Computed values

r2SCAN run on Fe₄Co₄C (103) surface (I4/mmm) finished: specific surface energy = 2.23 J/m2
r²SCAN+U run on K4Fe12O19(OH)2 (C2/m) finished: bulk modulus = 106 GPa
r2SCAN run on Au₂AgGa (Pmmn) finished: net magnetization = 0.00 μ_B/atom
G0W0@HSE06 run on CdZnTe₂ (P4̄m2) finished: lowest direct HSE06+G0W0 bandgap = 2.23 eV, minimum direct gap minus fundamental gap (G0W0 on HSE06) = 0.00 eV
r²SCAN+rVV10 run on YMg2O2(PO4) (P-1) finished: mass density = 3.70 g/cc, formation energy with respect to competing phases = 75 meV per atom, cohesion energy = 6.01 eV/atom
r²SCAN+rVV10 run on TiNi₂As₂ (P3̄m1) finished: theoretical electronic band gap = 0.00 eV
r²SCAN+U+rVV10 run on CuGeO₃ (copper metagermanate) (Pnma) finished: maximum on-site magnetic moment = 0.70 μB, μ_0M_s = 0.00 T, energy by which FM order is favored over the best competing order = -33 meV per magnetic atom
r2SCAN run on MnCoAs (Pnma) finished: heat of formation = -0.29 eV/atom
r2SCAN run on Fe4Ni2Pt (P4/mmm) finished: heat of formation = 0.03 eV/atom
r²SCAN+rVV10 run on SnMoO5 (P21/c) finished: average volume per atom = 11.7 Å^3/atom
r2SCAN run on CoNiIr₃In₂ (P3) finished: average volume per atom = 16.5 Å^3/atom
r²SCAN+U run on AgCrVO₄ (P1̄) finished: theoretical electronic band gap = 0.78 eV
r²SCAN+rVV10 run on AgSbTe₃ (C2) finished: average volume per atom = 30.1 Å^3/atom
r2SCAN run on Tl₂MoSe₄ (P31m) finished: mass density = 6.47 g/cc, formation energy with respect to competing phases = 189 meV per atom, cohesion energy = 3.19 eV/atom
r2SCAN run on Fe₂AgGe (Pmn2₁) finished: mass density = 8.42 g/cc, formation energy with respect to competing phases = 297 meV per atom, cohesion energy = 3.77 eV/atom, Fermi-level density of states = 0.55 per eV per atom
r2SCAN run on Ge-fresnoite (barium titanium germanate) (P4bm) finished: average volume per atom = 15.9 Å^3/atom [observed: Ba2TiGe2O8 (Cmm2): volume 15.61 Å³/atom (diffraction)]